Computed values

1. tetragonal In2CuAgSe4 in No. 121: GGA-PBEsol atomic volume 26 Å3/atom
2. MgGeO3 ilmenite, under uniaxial strain of -3% in the [0001] direction: AM05 atomic volume 10 Å3/atom; vs expt.: unstrained MgGeO3 (R-3): volume = 9.67 Å³/atom (diffraction)
3. HfZrZn2 in P4/mmm: GGA-PBEsol atomic volume 18 Å3/atom
4. tetragonal CaRb2Cl2Br2 in No. 139: r²SCAN atomic volume 35 Å3/atom
5. tetragonal In2K3I5 in No. 139: PET-OMat-S (machine-learned potential) atomic volume 45 Å3/atom
6. trigonal GaInSTe in No. 164, (0001)-plane biaxial strain: -1%: LDA atomic volume 27 Å3/atom
7. Hf4CO3 in Pm-3m: MS0 atomic volume 12 Å3/atom
8. trigonal Zr2YN3 in No. 164: r²SCAN atomic volume 13 Å3/atom
9. Cd2HgZn2S5 in R3m: HSE atomic volume 23 Å3/atom
10. rhombohedral Al2GaB2As5 in No. 160: GGA-PBEsol atomic volume 19 Å3/atom
11. rhombohedral MgSiSe3 in No. 148: BLYP atomic volume 23 Å3/atom
12. rhombohedral ordered ZnS0.8Te0.2 in No. 160, under 3 GPa: Stillinger-Weber (force field) atomic volume 21 Å3/atom
13. CaMnCr4Se8 in F-43m, +1% uniaxial strain along [111]: HISS atomic volume 23 Å3/atom
14. LiRuF6 in R-3: AM05 atomic volume 13 Å3/atom
15. orthorhombic Rh2Ta in No. 63: r²SCAN atomic volume 15 Å3/atom
16. monoclinic Zn2Au2CaBa in No. 12: GGA-PBEsol atomic volume 24 Å3/atom
17. SrGaSi in I41md: r²SCAN atomic volume 24 Å3/atom
18. cubic AgZn4Y in No. 216: vdW-DF3-opt1 atomic volume 17 Å3/atom
19. trigonal Zr2Hf2CN3 in No. 164: GGA-PBEsol atomic volume 12 Å3/atom
20. rhombohedral ZnAuPdCa in No. 160: GGA-PBEsol atomic volume 20 Å3/atom
21. hexagonal Sr3Na3P2Sb in No. 189: GGA-PBEsol atomic volume 27 Å3/atom
22. hexagonal W3TiN4 in No. 187: PET-OMAD-S (machine-learned potential) atomic volume 10 Å3/atom
23. TiNi2As2 in P-3m1: vdW-DF-cx atomic volume 15 Å3/atom
24. AlN in Fm-3m, -1.6% uniaxial strain along [111]: r²SCAN atomic volume 8 Å3/atom; vs expt.: unstrained AlN (P63mc): volume = 10.43 Å³/atom (diffraction)
25. cubic Nb3Ge in No. 221: r2SCAN+rVV10 atomic volume 17 Å3/atom; vs expt.: Nb3Ge (Pm-3n): volume = 17.25 Å³/atom (diffraction)
26. tetragonal Cu2YSi2 in No. 139: LDA atomic volume 15 Å3/atom
27. ZrNb2Pd3Zn6 in Imm2: r2SCAN+rVV10 atomic volume 15 Å3/atom
28. Zr4Se3S5 in Cm: rVV10 atomic volume 24 Å3/atom
29. rhombohedral ordered Sc0.5Al0.5N in No. 166, under 8 GPa: r²SCAN atomic volume 10 Å3/atom
30. tetragonal ZnCuY2As2O2 in No. 115: MACE-MPA-0 (machine-learned potential) atomic volume 17 Å3/atom
31. tetragonal Ti2Se in No. 129: PET-OMAD-S (machine-learned potential) atomic volume 18 Å3/atom; vs expt.: Ti2Se (Pnnm): volume = 16.46 Å³/atom (diffraction)
32. cubic GaAuZr in No. 216: PET-OMAD-S (machine-learned potential) atomic volume 20 Å3/atom